According to HSE06 hybrid DFT, Ag₃BiS₂Se₂ (P1) has a calculated band gap of 0.00 eV. According to HISS, CoPd2Cu3Sn2 (Pmmm) has a calculated band gap of 0.00 eV. At the HSE06 hybrid DFT level, perovskite YRuO₃(001) surface (film 7.7 angstroms in thickness) (remark: doubtful) shows a calculated band gap of 0.79 eV. Experiment gives bulk YRuO3 (Pnma) a band gap of 0.07 eV (temperature dependence of resistivity). At the r2SCAN meta-GGA level, YAsTe(001) surface (Pnma) (film 8.0 angstroms in thickness) shows a calculated band gap of 0.00 eV. At the r2SCAN meta-GGA level, KLiHgF₆ (P312) shows a calculated band gap of 0.00 eV. At the OFR2 level, TiW₂NbO₈ (Cmm2) shows a calculated band gap of 0.00 eV. At the r2SCAN meta-GGA level, Pb₃SnS₄ (C2/m) shows a calculated band gap of 0.37 eV. According to r²SCAN+D4, Ga₄SiO₈(110) surface (C2/m) (film 8.5 angstroms in thickness) has a calculated band gap of 2.87 eV.